LaCoNiAs2 (I-4m2) by HSE → calculated band gap 0.0 eV
NiGe (#129) by r²SCAN → formation energy -0.1 eV atom⁻¹
Pt₃In₄ (#65) by r²SCAN → density of states within about 0.2 eV of the Fermi energy 0.228 states/eV per atom
BaLa₂O₄ (#227) by GGA-PBEsol → lowest Γ-point phonon frequency excluding acoustic modes (imaginary reported as negative) 68.38 1/cm, ⟨ε_∞⟩ 4.039, average κ_L at room temperature 7.391 W/(m K), isotropic average of the lattice thermal conductivity tensor at room temperature in the absence of isotopic disorder 7.402 W/(m K), directionally averaged long-wavelength refractive index 2.010, birefringence n_∥ − n_⊥ relative to the optic axis 0.000
LaPdGe₂Si (#107) by HSE → bulk modulus K 104 GPa
YAuIn (#189), lattice fixed to that of YPdIn by WC → calculated band gap 0.0 eV
SnSb₂Te₄ (#166), -2.4% equibiaxial strain in (0001) by r²SCAN+rVV10 → cell length a 4.229 angstrom, lattice parameter c 43.25 angstrom, mass per unit volume 6.491 g cm⁻³, nearest-neighbor distance averaged over all atoms 3.030 angstrom, minimum first-shell distance around Sn 3.105 angstrom, longest Sn–neighbour distance in the first coordination sphere 3.105 angstrom [measured: unstrained SnSb2Te4 (hR7, R-3m): a = 4.31, c = 41.7 Å (electron diffraction); unstrained SnSb2Te4 (trigonal, R-3m): density = 6.493 g/cm³ (calculated from lattice parameters)]
SrAuCuGe₂ (#119), +2.25% equibiaxial strain in (001) by HSE12 → cell volume per atom 21 Å³/atom
KBC (P-6m2) by HSE03 → calculated band gap 0.5 eV
A15 V₃Sn (#223), uniaxially strained by -1% along [110] by r²SCAN → density of states within about 0.2 eV of the Fermi energy 1.412 states/eV per atom, E(ε) − E(0) 0.426 meV atom⁻¹, uniaxial stress (tension positive) -0.592 GPa
Zr₂PdN (#160), lattice fixed to that of Ti₂PdN by r²SCAN → ab-plane electron-phonon resistivity at room temperature 12.53 μΩ cm, phonon-induced electrical resistivity in the c direction at room temperature 58.76 μΩ cm, λ_ep 0.261, electronic mean free path at room temperature 9.262 nm
Ca₆SiGeO₂ (#225) by LDA → cell volume per atom 19 Å³/atom
InGa₃AsBi₃ (#38), -0.5% equibiaxial strain in (001) by r²SCAN → cell volume per atom 31 Å³/atom
Hf₂MoAl₃ (#166) by rMS-RPBEl → cell volume per atom 18 Å³/atom
Sr₂CuO₂Cl (#166) by LDA → cell volume per atom 20 Å³/atom [measured: Sr2CuO2Cl (P3121): volume = 21.34 Å³/atom (diffraction)]
MgPd2O3 (Immm) by HSE → calculated band gap 0.0 eV